DFT results

ZrS₂ (zirconium(IV) sulfide) (R3̄m, rhombohedral)
functional: evGW0@r²SCAN
calculated lowest direct band-gap energy E_dir: 2.788 eV

Zn₃Zr (Pm3̄m, cubic)
functional: r²SCAN+SOC
density of states within about 0.2 eV of the Fermi energy: 0.614 states/eV per atom
mean magnitude of the group velocity on the Fermi surface: 4.634 10⁵ m/s

HgYCsF₆ (P312, trigonal), uniaxial strain ε = +1% along [0001]
functional: PBEsol
remark: without LO-TO splitting
highest phonon wavenumber at q = 0 (without LO–TO splitting): 440 cm-1

MgPb2Sn3Te6 (C2/m)
functional: r2SCAN
hole effective mass mh* harmonically averaged over directions: 0.161 m_e

PtYLaGe (Amm2, orthorhombic)
functional: r2SCAN
mean atomic volume: 24.7 Å^3/atom

wurtzite cadmium(II) oxide, biaxially strained by +3% in the (101̄0) plane
functional: LDA
remark: without LO-TO splitting
highest phonon wavenumber at q = 0 (without LO–TO splitting): 459 cm-1
expt.: unstrained CdO (rocksalt, Fm-3m): highest zone-centre phonon = 262 cm⁻¹ (infrared measurements)

SnPdCa (P4/nmm, tetragonal), at the lattice parameters of CaNiSn
functional: HSE06
density of states within about 0.2 eV of the Fermi energy: 0.458 states/eV per atom

Ta₄GeSiN₂ (P6̄m2, hexagonal)
functional: WC
density of states within about 0.2 eV of the Fermi energy: 0.412 states/eV per atom

rock-salt lanthanum monoxide, biaxially strained by +3% in the (001) plane
functional: LAK
mean atomic volume: 18.5 Å^3/atom

NbScSrBaO₆ (Cm, monoclinic)
functional: r²SCAN+D3(BJ)-ATM
remark: without LO-TO splitting
highest phonon wavenumber at q = 0 (without LO–TO splitting): 816 cm-1

SnPbS₂ (Amm2, orthorhombic)
functional: LDA
mean atomic volume: 23.3 Å^3/atom

InAgAu₄ (C2/m, monoclinic), uniaxial strain ε = +1.6% along [001]
functional: PBEsol
mean atomic volume: 17.5 Å^3/atom